Computed values

PET-OMat-S (machine-learned potential) predicts that Ge1 Pb2 Te3 in P-3m1, no. 164 (remark: without LO-TO splitting) has a highest Γ-point phonon frequency of 137 cm^-1. HSE03 gives Ce1 Rb1 S2 in R-3m, no. 166 a V/N of 30.2 Å³/atom. As measured, Ce1 Rb1 S2 (R-3m) has a volume of 29.77 Å³/atom (293 K, diffraction).